First-principles data

InGaBi2 [P3m1] by PET-OMat-S (machine-learned potential) -> elastic constant C44 12.91 GPa
ScInN2 [R-3m] by SevenNet-0 (machine-learned potential) -> elastic constant C44 64.29 GPa
Hf4Ge3Sn [R3m] by PET-MAD-S 1.6 (machine-learned potential) (remark: doubtful: it relaxed to a cell whose proportions differ from the given one's by over 8%) -> elastic constant C44 83.16 GPa, Poisson's ratio (Hill average) 0.343, longitudinal speed of sound in a polycrystal 3.923 km/s, transverse speed of sound in a polycrystal 1.919 km/s, elastic Debye temperature 233.5 K
Nb4TaC2N3 [P-6m2] by PET-OMat-S (machine-learned potential) -> elastic constant C44 145.3 GPa
NaCuSc2Te4 [P4/mmm] by PET-OMAD-S (machine-learned potential) -> elastic constant C44 15.71 GPa, Poisson's ratio (Hill average) 0.296, longitudinal speed of sound in a polycrystal 3.974 km/s, transverse speed of sound in a polycrystal 2.139 km/s, elastic Debye temperature 244.2 K
RbBiTe2 [P63/mmc] by PET-OMat-S (machine-learned potential) -> elastic constant C44 13.76 GPa
TiS2 (titanium disulfide) [I-42d] by MACE-MPA-0 (machine-learned potential) -> elastic constant C44 9.00 GPa, Poisson's ratio (Hill average) 0.227, longitudinal speed of sound in a polycrystal 3.333 km/s, transverse speed of sound in a polycrystal 1.980 km/s, elastic Debye temperature 216.6 K; vs observed: TiS2 (P-3m1): Debye temperature 234 K (calorimetric, from T^3 term, counting one atom per mole, low-temperature heat capacity)
chalcopyrite silver indium telluride by DFT-PBE -> elastic constant C44 18.70 GPa, Poisson's ratio (Hill average) 0.337, longitudinal speed of sound in a polycrystal 3.104 km/s, transverse speed of sound in a polycrystal 1.540 km/s, elastic Debye temperature 157.2 K; vs observed: longitudinal speed of sound 3.12 km/s (at room temperature, by ultrasonic pulse-echo, on a polycrystal), transverse speed of sound 1.516 km/s (diamond-like, ceramic, ultrasonic resonance interference), Debye temperature 155.9 K (extrapolated to 0 K)
Fe4Co3Mn [P4/mmm] by MACE-MPA-0 (machine-learned potential) -> elastic constant C44 139.6 GPa
MnCoPd3Ni3 [P-4m2] by MACE-MPA-0 (machine-learned potential) (remark: not the ground state) -> elastic constant C44 97.77 GPa
Zr2S3Se [P3m1] by PET-OMAD-S+D3(BJ) (machine-learned potential) -> elastic constant C44 20.60 GPa
SiC3 [P-4m2] by PET-OMAD-S (machine-learned potential) -> elastic constant C44 283.1 GPa, Poisson's ratio (Hill average) 0.154, Vickers hardness (empirical estimate) 36.87 GPa, longitudinal speed of sound in a polycrystal 13.33 km/s, transverse speed of sound in a polycrystal 8.526 km/s, elastic Debye temperature 1399 K
Hg4S2TeSe [P-4m2] by Stillinger-Weber (force field) -> elastic constant C44 23.80 GPa
trigonal tellurium [P3121] by PBE+D3 -> elastic constant C44 44.92 GPa, Poisson's ratio (Hill average) 0.244, longitudinal speed of sound in a polycrystal 3.258 km/s, transverse speed of sound in a polycrystal 1.896 km/s, elastic Debye temperature 193.3 K; vs observed: C44 31.4 GPa (trigonal, single crystal), Poisson's ratio 0.33 (hexagonal), longitudinal speed of sound 2610 m/s (hexagonal, 293 K), transverse speed of sound 1.41 km/s (polycrystal, 98% dense, ultrasonic pulse-echo), Debye temperature 153 K (low-temperature value)
Ti3TaCo12 [R-3m] by MACE-MPA-0 (machine-learned potential) -> elastic constant C44 71.76 GPa
Al3PAs2 [P3m1] by GFN1-xTB (tight binding) -> elastic constant C44 26.48 GPa, Poisson's ratio (Hill average) 0.303, Vickers hardness (empirical estimate) 4.690 GPa, longitudinal speed of sound in a polycrystal 5.710 km/s, transverse speed of sound in a polycrystal 3.037 km/s, elastic Debye temperature 363.3 K